DFT results

## delta-NaAsSe2
BLYP results
volume: 30.8 Å³ per atom
experimental value: volume 26.13 Å³/atom (diffraction)